{"compound": "monoclinic CaC₂-II", "method": "r2SCAN meta-GGA", "volume [Å³/atom]": 16, "experiment": "CaC2 (P-1): volume = 16.32 Å³/atom (diffraction)"}
{"compound": "Mg2ZnO3", "space_group": "P-3m1", "method": "r2SCAN meta-GGA", "volume [Å³/atom]": 9}
{"compound": "CoIrGeSi", "space_group": "P2₁, no. 4", "method": "DFT (PBE)", "volume [Å³/atom]": 13}
{"compound": "ordered Sc₀.₅Al₀.₅N", "space_group": "P3m1, no. 156", "method": "PET-OMat-S (machine-learned potential)", "volume [Å³/atom]": 13}